{"compound": "half-Heusler ScPdSb", "method": "DFT-LDA", "electron effective mass [m_e]": 0.82}
{"compound": "Zn₂HgSTe₂", "space_group": "#156", "method": "Stillinger-Weber (force field)", "volume [Å³/atom]": 26.8}
{"compound": "cubic LaAlO3", "space_group": "Pm-3m", "system": "+1.6% biaxial strain in the (001) plane, other dimensions held", "method": "DFT (PBE)", "remark": "doubtful", "hole mass (harmonic mean over directions) [m_e]": 0.928}
{"compound": "HfPtSe₄", "system": "freestanding sheet", "method": "DFT-LDA", "remark": "doubtful: the gap is so narrow that the bands may be crossed or inverted", "computed band gap [eV]": 0.14}
{"compound": "SnGeSe₂", "system": "freestanding sheet, both in-plane lattice constants changed by +1.2%", "method": "DFT (PBEsol)", "remark": "doubtful", "electron affinity [eV]": 3.74}
{"compound": "Cu2WS4", "system": "sheet, +2% biaxial strain in its plane", "method": "r2SCAN meta-GGA", "remark": "without LO-TO splitting", "highest zone-center phonon [cm-1]": 460}
{"compound": "MgZnO₂", "space_group": "#156", "system": "under biaxial strain of +0.8% in the (0001) plane", "method": "rigid-ion Morse (force field)", "energy relative to the unstrained cell [meV/atom]": 0.664, "mean in-plane stress, positive in tension [GPa]": 1.099}
{"compound": "Ba₂ZrTiO₆", "space_group": "#25", "method": "DFT (PBEsol)", "electron effective mass [m_e]": 0.71}
{"compound": "In₂PAs", "space_group": "#156", "method": "r2SCAN meta-GGA", "elastic Debye temperature [K]": 273.6}
{"compound": "stannic fluoride", "space_group": "#139", "system": "under biaxial strain of -0.8% in the (001) plane", "lab value": "unstrained SnF4 (I4/mmm): volume = 13.01 Å³/atom (diffraction)", "method": "PET-OMAD-S+D3(BJ) (machine-learned potential)", "volume [Å³/atom]": 12.9}
{"compound": "SnV2CGe2", "space_group": "I-4m2", "method": "r2SCAN meta-GGA", "density [g/cm³]": 5.812, "mean distance to the nearest neighbour [Å]": 2.253, "lattice constant a [Å]": 3.194, "lattice constant c [Å]": 21.16, "mean distance from the V site to its 2 nearest neighbours [Å]": 1.890}
{"compound": "AgCuAu₂Sn₂", "space_group": "#71", "method": "PET-OMat-S (machine-learned potential)", "volume [Å³/atom]": 19.8}
{"compound": "LiV2O5", "space_group": "Pmmn", "method": "r2SCAN meta-GGA", "largest spin moment on one atom [μB]": 0.386}
{"compound": "monoclinic GaAlO₃", "system": "ε_[010] = -1.5%, uniaxial", "method": "DFT (PBE)", "hole mass (harmonic mean over directions) [m_e]": 3.972, "energy relative to the unstrained cell [meV/atom]": 2.234, "uniaxial stress, positive in tension [GPa]": -4.465}
{"compound": "tungstic oxide", "space_group": "#14", "method": "DFT (PBEsol)", "remark": "doubtful", "hole mass (harmonic mean over directions) [m_e]": 1.830}
{"compound": "Fe₃Co", "space_group": "#65", "system": "ε_[100] = +1.6%, uniaxial", "lab value": "unstrained Fe3Co (phase not stated): saturation moment per atom = 2.5 μB (approximate peak value of Fe-Co alloys near this composition)", "method": "DFT (PBEsol)", "magnetic moment [μB/atom]": 2.24}
{"compound": "stannic sulfide", "space_group": "#227", "system": "under biaxial strain of +2.25% in the (001) plane", "method": "PET-OMat-S (machine-learned potential)", "volume [Å³/atom]": 24.9}
{"compound": "TaWS2Se2", "space_group": "P3m1", "system": "+0.5% biaxial strain in the (0001) plane", "method": "PBE+D3(BJ)", "volume [Å³/atom]": 19.5}
{"compound": "Pb2TiSiO6", "space_group": "Fm-3m", "method": "DFT-LDA", "computed smallest direct gap [eV]": 1.803}
{"compound": "Pb₄PtO₆", "space_group": "#167", "method": "SevenNet-l3i5 (machine-learned potential)", "lowest optical phonon at the zone centre (negative if imaginary) [cm⁻¹]": -70.55}
{"compound": "GeSnSe₄", "system": "freestanding sheet", "method": "DFT (PBE)", "ionization potential [eV]": 5.88}
{"compound": "VMoS₄", "system": "freestanding sheet", "method": "DFT (PBEsol)", "magnetic moment [μB/atom]": 0.09}
{"compound": "WNbS₂Te₂", "space_group": "#187", "method": "DFT-LDA", "density of states within about 0.2 eV of the Fermi level [states/eV per atom]": 0.659}
{"compound": "HfTiV₂O₈", "space_group": "#21", "system": "under biaxial strain of -0.5% in the (010) plane", "method": "CHGNet 0.3.0 (machine-learned potential)", "volume [Å³/atom]": 12.2}
{"compound": "Co₂PtGe", "space_group": "#225", "method": "DFT (PBEsol)", "remark": "without LO-TO splitting", "highest zone-center phonon [cm-1]": 218}
{"compound": "Sn₇Si", "space_group": "#156", "method": "AM05", "volume [Å³/atom]": 33.1}
{"compound": "metallic silver", "lab value": "volume = 17.06 Å³/atom (diffraction)", "method": "DFT (PBE)", "volume [Å³/atom]": 17.7}
{"compound": "RbZn₂BO₃Cl₂", "space_group": "#155", "method": "SevenNet-0 (machine-learned potential)", "volume [Å³/atom]": 22.5}
{"compound": "InGa₃O₆", "space_group": "#148", "system": "ordering with R-3 symmetry, 50% of pairs unlike", "method": "DFT-LDA", "remark": "doubtful: it includes the strain energy of another functional's geometry", "formation energy [eV/atom]": -2.10}
{"compound": "HfWO5", "space_group": "C2", "method": "DFT (PBEsol)", "electron effective mass [m_e]": 2.02}
{"compound": "strontium zirconium selenide", "space_group": "#194", "system": "at p = 0.5 GPa", "method": "r2SCAN meta-GGA", "volume [Å³/atom]": 27.6}
{"compound": "Ba₂TiSnO₆", "space_group": "#38", "system": "ε_[100] = +1.6%, uniaxial", "method": "optB88-vdW", "electron effective mass [m_e]": 0.37}